Simulation summary

compound	symmetry	method	theoretical band-gap energy [eV]	expt.
GaSr4ON3	#61	HSE06	2.29	-
sapphire (alumina)	-	PBE0	8.91	band gap = 8.8 eV (α, 300 K)
BeCoZr	#63	r2SCAN	0.00	-
CaZrGeO5	P-1	an optimally tuned hybrid with spin-orbit coupling	6.59	-
monoclinic Cr3Se4	#12	r2SCAN	0.00	-
AlYCO	#166	DD-RSH-CAM with spin-orbit coupling	2.91	-
Cu2CaO4	#88	HSE06	2.29	-
double perovskite CaSr2TeO6	-	r2SCANh	5.36	band gap = 3.75 eV (monoclinic double perovskite, ceramic, UV-vis diffuse reflectance)